First-principles data

Crystal	Symmetry	Case	expt.	Functional	Remark	Result
SnSi7	Amm2	-	-	PET-OMat-S (machine-learned potential)	-	G_VRH 50.04 GPa; Young's modulus (Voigt–Reuss–Hill average) 123.5 GPa; Poisson's ratio (Voigt–Reuss–Hill average) 0.234; empirical Vickers hardness estimate 7.556 GPa; polycrystalline longitudinal elastic wave velocity v_l 6.972 km/s; isotropic aggregate V_S 4.109 km/s
FeCoPtNi	No. 47	-	-	EAM (force field)	-	G_VRH 51.72 GPa; Young's modulus (Voigt–Reuss–Hill average) 142.0 GPa; Poisson's ratio (Voigt–Reuss–Hill average) 0.372; polycrystalline longitudinal elastic wave velocity v_l 4.416 km/s; isotropic aggregate V_S 1.991 km/s; Debye temperature from elastic wave velocities 294.2 K
FeCo2Ni	No. 187	-	-	PET-OMat-S (machine-learned potential)	-	G_VRH 80.07 GPa; Young's modulus (Voigt–Reuss–Hill average) 203.9 GPa; elastic stiffness constant C11 301.5 GPa; elastic stiffness constant C12 145.5 GPa; elastic stiffness constant C13 61.77 GPa; elastic stiffness constant C33 239.2 GPa
TlBr (thallium monobromide)	No. 225	on the lattice of TlI	unstrained TlBr (CsCl type, Pm-3m): shear modulus 8.96 GPa (single crystal, 298 K, Hill average of single-crystal constants, ultrasonic pulse); unstrained TlBr (Pm-3m): Young's modulus 24 GPa, Poisson's ratio 0.33	PET-OMat-S (machine-learned potential)	-	G_VRH 4.11 GPa; Young's modulus (Voigt–Reuss–Hill average) 9.80 GPa; elastic stiffness constant C11 10.29 GPa; elastic stiffness constant C12 2.80 GPa; elastic stiffness constant C44 4.38 GPa; Poisson's ratio (Voigt–Reuss–Hill average) 0.192
Bi5Sb3	No. 160	-	-	r²SCAN+rVV10	-	G_VRH 20.16 GPa; Young's modulus (Voigt–Reuss–Hill average) 51.30 GPa; elastic stiffness constant C11 86.43 GPa; elastic stiffness constant C12 28.72 GPa; elastic stiffness constant C13 24.10 GPa; elastic stiffness constant C33 39.02 GPa
ordered ScTa0.5Nb0.5O4	No. 5	-	-	MACE-MPA-0 (machine-learned potential)	-	G_VRH 64.34 GPa; Young's modulus (Voigt–Reuss–Hill average) 169.2 GPa; max. Γ phonon freq. (computed cell) 818.5 1/cm; ΔE relative to the P2 ordered structure (75% unlike pairs) 40.40 meV/atom; Poisson's ratio (Voigt–Reuss–Hill average) 0.315; polycrystalline longitudinal elastic wave velocity v_l 6.515 km/s
wurtzite mercury(II) selenide	-	-	HgSe (F-43m): shear modulus 14.8 GPa (isotropic average of measured elastic constants)	DFT-PBEsol	doubtful	G_VRH 13.40 GPa; Young's modulus (Voigt–Reuss–Hill average) 36.96 GPa; elastic stiffness constant C11 70.00 GPa; elastic stiffness constant C12 46.22 GPa; elastic stiffness constant C13 36.14 GPa; elastic stiffness constant C33 81.41 GPa
ordered Hg0.25Cd0.75S0.75Se0.25	No. 156	-	-	PET-OMat-S (machine-learned potential)	-	G_VRH 16.53 GPa; Young's modulus (Voigt–Reuss–Hill average) 44.70 GPa; elastic stiffness constant C11 73.39 GPa; elastic stiffness constant C12 41.94 GPa; elastic stiffness constant C13 35.01 GPa; elastic stiffness constant C33 81.67 GPa
2H-gallium(III) antimonide	-	-	GaSb (phase not stated): shear modulus 34.2 GPa (isotropic average); GaSb (sphalerite, F-43m): Young's modulus 76 GPa	DFT-PBE	doubtful	G_VRH 28.39 GPa; Young's modulus (Voigt–Reuss–Hill average) 70.64 GPa; elastic stiffness constant C11 87.53 GPa; elastic stiffness constant C12 30.51 GPa; elastic stiffness constant C13 18.81 GPa; elastic stiffness constant C33 102.9 GPa
Cs6CoZnCl10	No. 121	-	-	PET-OMat-S (machine-learned potential)	-	G_VRH 5.84 GPa; Young's modulus (Voigt–Reuss–Hill average) 14.91 GPa; elastic stiffness constant C11 15.32 GPa; elastic stiffness constant C12 7.47 GPa; elastic stiffness constant C13 9.07 GPa; elastic stiffness constant C33 19.10 GPa
SnSi2	P-3m1	on the lattice of GeSi2	-	PET-OMAD-S (machine-learned potential)	-	G_VRH 26.48 GPa; Young's modulus (Voigt–Reuss–Hill average) 74.34 GPa; elastic stiffness constant C11 169.5 GPa; elastic stiffness constant C12 115.0 GPa; elastic stiffness constant C13 102.2 GPa; elastic stiffness constant C33 178.3 GPa
ordered ZrMo0.5W0.5Fe4	No. 156	-	-	PET-OMat-S (machine-learned potential)	-	G_VRH 59.32 GPa; Young's modulus (Voigt–Reuss–Hill average) 150.4 GPa; elastic stiffness constant C11 177.2 GPa; elastic stiffness constant C12 45.19 GPa; elastic stiffness constant C13 78.74 GPa; elastic stiffness constant C33 233.0 GPa
RhCo3	No. 166	-	-	PET-OMat-S (machine-learned potential)	-	G_VRH 104.0 GPa; Young's modulus (Voigt–Reuss–Hill average) 263.2 GPa; elastic stiffness constant C11 361.1 GPa; elastic stiffness constant C12 118.2 GPa; elastic stiffness constant C13 87.85 GPa; elastic stiffness constant C33 369.8 GPa
zinc blende Si0.5Ge0.5	-	-	-	PET-OMat-S (machine-learned potential)	-	G_VRH 53.15 GPa; Young's modulus (Voigt–Reuss–Hill average) 128.1 GPa; elastic stiffness constant C11 124.9 GPa; elastic stiffness constant C12 46.12 GPa; elastic stiffness constant C44 64.95 GPa
Sc2Te3	R-3m	-	-	PBE+D3(BJ)	-	G_VRH 22.39 GPa; Young's modulus (Voigt–Reuss–Hill average) 55.02 GPa; elastic stiffness constant C11 75.30 GPa; elastic stiffness constant C12 18.01 GPa; elastic stiffness constant C13 16.52 GPa
RuCo2NiSi8	No. 160	-	-	PET-OMat-S (machine-learned potential)	-	G_VRH 46.63 GPa; Young's modulus (Voigt–Reuss–Hill average) 126.7 GPa; elastic stiffness constant C11 204.6 GPa; elastic stiffness constant C12 112.3 GPa; elastic stiffness constant C13 122.9 GPa; elastic stiffness constant C33 226.6 GPa